Compound & Space group & Case & Method & Remark & Result & experiment \\
\hline
cubic Mn8Hg4B & Fd-3m & - & GGA-PBE & - & highest spin magnetic moment among all atomic sites 3.890 μB & - \\
monoclinic Rb3Mn2O2F7 & C2/c & - & r²SCAN & - & highest spin magnetic moment among all atomic sites 2.580 μB & - \\
orthorhombic KFeHf2O6 & Amm2 & - & GGA-PBE & - & highest spin magnetic moment among all atomic sites 3.848 μB & - \\
Li4Mn4PAs3 & P4mm & - & r²SCAN & - & highest spin magnetic moment among all atomic sites 3.546 μB & - \\
monoclinic K2Mn2CoO4 & C2/c & - & r²SCAN & - & highest spin magnetic moment among all atomic sites 4.340 μB & - \\
rhombohedral TiVO3 & R-3 & - & GGA-PBE & not the ground state & highest spin magnetic moment among all atomic sites 1.429 μB & - \\
orthorhombic Cu2Ni2O3 & Fddd & - & PBE+U & - & highest spin magnetic moment among all atomic sites 1.740 μB & - \\
tetragonal MgFe3Se4 & P-4m2 & AFM, alternating (110) planes & r²SCAN & - & highest spin magnetic moment among all atomic sites 3.208 μB & - \\
AgCuCr2Se4 & Cm & - & GGA-PBE & - & highest spin magnetic moment among all atomic sites 2.736 μB & - \\
NiTiO2Br2 & - & sheet & GGA-PBE & - & highest spin magnetic moment among all atomic sites 1.477 μB & - \\
rhombohedral MnGeO3 & R3c & - & HSEsol & not the ground state & highest spin magnetic moment among all atomic sites 4.571 μB & MnGeO3 (orthopyroxene (enstatite type), Pbca): ordered moment 4.04 μB (for Mn, 4.2 K, second Mn sublattice, neutron diffraction) \\
trigonal NiAs2O6 & P-31m & - & GGA-PBE & - & highest spin magnetic moment among all atomic sites 1.651 μB & ordered moment 2.11 μB (for Ni, neutron powder diffraction) \\
trigonal CoVOF5 & P31 & - & r²SCAN & - & highest spin magnetic moment among all atomic sites 2.810 μB & - \\
α-CoSO4 & - & ferromagnetic order & GGA-PBE & - & highest spin magnetic moment among all atomic sites 2.579 μB & CoSO4 (α, Cmcm): ordered moment 3.3 μB (for Co, 4.2 K) \\
MnCl2 & C2/m & -1.2% biaxial strain in the (001) plane & rVV10 & - & highest spin magnetic moment among all atomic sites 4.327 μB; energy difference ΔE with respect to the unstrained lattice 1.544 meV per atom; mean in-plane stress (negative in compression) -0.923 GPa & - \\
monoclinic Cs2Mn2ZnO4 & C2/c & - & PBE+U & - & highest spin magnetic moment among all atomic sites 4.520 μB & - \\
EuNi2As2 & I4/mmm & +1.6% biaxial strain in the (001) plane, other dimensions held & GGA-PBE & - & highest spin magnetic moment among all atomic sites 6.487 μB; energy difference ΔE with respect to the unstrained lattice 5.041 meV per atom; mean in-plane stress (negative in compression) 3.025 GPa & - \\
hexagonal Li2Ti3VO8 & P63mc & - & r²SCAN & - & highest spin magnetic moment among all atomic sites 2.350 μB & - \\
cubic VWFe21C6 & F-43m & - & GGA-PBE & - & highest spin magnetic moment among all atomic sites 2.480 μB & - \\
orthorhombic Mn3Ni2O7 & Cmcm & - & r²SCAN & - & highest spin magnetic moment among all atomic sites 3.850 μB & - \\
tetragonal Ba2VNbO6 & P4/mmm & under uniaxial strain of -0.75% in the [001] direction & MS2 & doubtful & highest spin magnetic moment among all atomic sites 1.596 μB & - \\
orthorhombic ordered Hf0.5Ti0.5NbO4 & Cmm2 & - & LAK & - & highest spin magnetic moment among all atomic sites 0.695 μB & - \\
tetragonal CrN & I4/mmm & under biaxial strain of -1.2% in the (001) plane & LDA & - & highest spin magnetic moment among all atomic sites 1.481 μB; energy difference ΔE with respect to the unstrained lattice 6.134 meV per atom; mean in-plane stress (negative in compression) -10.07 GPa & unstrained CrN (phase not stated): ordered moment 2.4 μB (for Cr, 77 K) \\
orthorhombic VOCl & Pmmn & under biaxial strain of +2.25% in the (001) plane & rev-vdW-DF2 & - & highest spin magnetic moment among all atomic sites 1.873 μB; energy difference ΔE with respect to the unstrained lattice 5.985 meV per atom; mean in-plane stress (negative in compression) 2.959 GPa & VOCl (Pmmn): ordered moment 1.3 μB (for V, roughly, at 2 K, by neutron diffraction, on a powder) \\
hexagonal Mn3Al9P & P63/mmc & - & GGA-PBE & - & highest spin magnetic moment among all atomic sites 0.610 μB & - \\
olivine-type CaCoGeO4 & - & - & PBE+U & - & highest spin magnetic moment among all atomic sites 2.730 μB & - \\
monoclinic Mg2CoVO6 & P21/m & - & r²SCAN & - & highest spin magnetic moment among all atomic sites 0.000 μB & - \\
MnSe & P63/mmc & - & GGA-PBEsol & - & highest spin magnetic moment among all atomic sites 3.731 μB & - \\
H3Cu2O3I & R-3m & - & HSE03 & doubtful & highest spin magnetic moment among all atomic sites 0.753 μB & - \\
CaMnO2 & R-3m & - & GGA-PBE & not the ground state & highest spin magnetic moment among all atomic sites 4.450 μB & - \\
SrNi4O7 & C2/c & - & r²SCAN & - & highest spin magnetic moment among all atomic sites 1.770 μB & - \\
cubic GdB6 & Pm-3m & pressurized to 2.5 GPa & SCAN & - & highest spin magnetic moment among all atomic sites 6.784 μB & GdB6 (Pm-3m) at ambient pressure: ordered moment 6.9 μB (for Gd, neutron diffraction) \\